First-principles data

Measurements on unstrained BeO (P42/mnm) find a volume of 6.97 Å³/atom (diffraction). Calculations on BeO (P42/mnm) (-1% biaxial strain in the (001) plane) with PET-OMAD-S+D3(BJ) (machine-learned potential) yield a volume of 6.9 Å³/atom. Calculations on Cs$_{4}$MgCdSn$_{2}$ (Cm) with DFT-r2SCAN yield an energy per atom referenced to the C2/m-ordered phase with 100% unlike pairs of -0.083 meV atom⁻¹.